r2SCAN predicts that Chevrel-phase Mo$_{3}$Te$_{4}$ has a compression modulus of 37 GPa. r2SCAN predicts that Ti3NbAl2C2 (space group P3m1) has a compression modulus of 157 GPa. r2SCAN gives Mn$_{3}$CoSi$_{4}$ (space group R3) a compression modulus of 186 GPa. r2SCAN predicts that HfFeAl (space group Amm2) has a compression modulus of 135 GPa. r2SCAN gives Zr$_{2}$CuAl$_{5}$ (space group Pbam) a compression modulus of 116 GPa. r2SCAN predicts that La$_{10}$Si$_{8}$O$_{3}$ (space group P6/mmm) has a compression modulus of 84 GPa. r2SCAN gives Zr$_{3}$TaC$_{4}$ (space group Pm-3m) a compression modulus of 257 GPa. r2SCAN gives Hf$_{5}$N$_{2}$ (space group C2/c) a compression modulus of 174 GPa. r2SCAN predicts that Hf$_{2}$Ti$_{2}$N$_{3}$ (space group C2/m) has a compression modulus of 232 GPa. r2SCAN+rVV10 predicts that Al2SbAs (space group I-42d) has a compression modulus of 66 GPa. r2SCAN predicts that Zr$_{2}$Zn$_{2}$Al (space group I4/mmm) has a compression modulus of 107 GPa. r2SCAN gives HfTaRe$_{2}$ (space group Fm-3m) a compression modulus of 258 GPa. r2SCAN+rVV10 gives LaRh$_{6}$Sb$_{4}$ (space group P-6m2) a compression modulus of 170 GPa. r2SCAN+rVV10 gives orthorhombic ZnGeN$_{2}$ a compression modulus of 190 GPa. r2SCAN+rVV10 gives phoenicochroite (Pb$_{2}$CrO$_{5}$) a compression modulus of 46 GPa. r2SCAN gives Ti$_{6}$Ge$_{2}$C (space group P-3m1) a compression modulus of 134 GPa. r2SCAN gives Nb5Sn (space group C2/m) a compression modulus of 168 GPa. r2SCAN gives Ti$_{4}$CN$_{3}$ (space group R-3m) a compression modulus of 288 GPa. r2SCAN gives Cd$_{4}$OS$_{3}$ (space group I-42m) a compression modulus of 70 GPa. r2SCAN predicts that Ba$_{3}$Hf$_{2}$O$_{7}$ (space group I4/mmm) has a compression modulus of 135 GPa. r2SCAN+rVV10 gives Ag$_{2}$Cr$_{2}$O$_{7}$ (space group P-1) a compression modulus of 54 GPa. r2SCAN predicts that SrAl$_{2}$Sb$_{2}$O$_{7}$ (space group R32) has a compression modulus of 65 GPa. Experimentally, CuAl2 (I4/mcm) has a bulk modulus of 113.4 GPa (4.2 K, ultrasonic pulse-echo). r2SCAN predicts that theta-CuAl$_{2}$ (space group I4/mcm) has a compression modulus of 115 GPa. r2SCAN gives LaPtGe$_{2}$ (space group Cmcm) a compression modulus of 106 GPa. r2SCAN predicts that SrCu$_{2}$O$_{2}$ (space group I4$_{1}$/amd) has a compression modulus of 83 GPa. r2SCAN gives MgCd$_{2}$S$_{3}$ (space group Cmc2$_{1}$) a compression modulus of 60 GPa. PBEsol predicts that Hf$_{2}$ZnN (space group P6$_{3}$/mmc) has a compression modulus of 154 GPa. r2SCAN predicts that BaSrPb$_{6}$ (space group R-3m) has a compression modulus of 31 GPa. Experimentally, Ga2O3 (C2/m) has a bulk modulus of 182.6 GPa (single crystal, resonant ultrasound spectroscopy). r2SCAN gives monoclinic Ga$_{2}$O$_{3}$ a compression modulus of 182 GPa. LDA gives BiTe (space group P-3m1) a compression modulus of 44 GPa. r2SCAN gives Zr$_{2}$Si (space group I4/mcm) a compression modulus of 132 GPa. r2SCAN gives ScFeAl (space group Amm2) a compression modulus of 103 GPa.